DFT results

Calculations on TaSbO5 (I4mm) (at 1.5 GPa) with PBE yield a volume per atom of 18.6 Å^3/atom.
Calculations on trigonal In₂GaSb₃ (P3m1, No. 156) (uniaxial [0001] strain of -1%) with SevenNet-l3i5 (machine-learned potential) yield a volume per atom of 34.3 Å^3/atom.
With PBE, we obtain for 2H-elemental silicon a volume per atom of 20.5 Å^3/atom. As measured, Si (Fd-3m) has a volume of 20.02 Å³/atom (300 K, diffraction).
With PET-OMAD-S (machine-learned potential), we obtain for Cs2AgInBr3Cl3 (Cmmm) a volume per atom of 30.8 Å^3/atom.
With PBEsol, we obtain for hexagonal ordered Hf₀.₅Zr₀.₅N (P6̄m2, No. 187) a volume per atom of 11.6 Å^3/atom.
Calculations on Sc3GaO6 (R3) (at 5 GPa) with PBEsol yield a volume per atom of 11.4 Å^3/atom.
Calculations on cubic CsPbCl3 (Pm-3m) (-1.6% biaxial strain in the (001) plane) with PBE yield a volume per atom of 36.5 Å^3/atom. Measurements on unstrained CsPbCl3 (Pm-3m) find a volume of 35.22 Å³/atom (diffraction).
With r2SCAN, we obtain for orthorhombic GeSiO₃ (Amm2, No. 38) a volume per atom of 11.5 Å^3/atom.
Calculations on orthorhombic Hg₅S₃SeTe (Imm2, No. 44) with LDA yield a volume per atom of 27.1 Å^3/atom.
With MS2, we obtain for L21 TaRu₂Al (under an applied pressure of 15 GPa) a volume per atom of 13.7 Å^3/atom.
With PBEsol, we obtain for orthorhombic PdNiSn₂ (Pmc2₁, No. 26) (uniaxial [010] strain of +3%) a volume per atom of 17.9 Å^3/atom.
With PET-OMat-S (machine-learned potential), we obtain for monoclinic SnGeSb₂Te₅ (Cm, No. 8) (ε_biax = +1% in the (010) plane) a volume per atom of 34.1 Å^3/atom.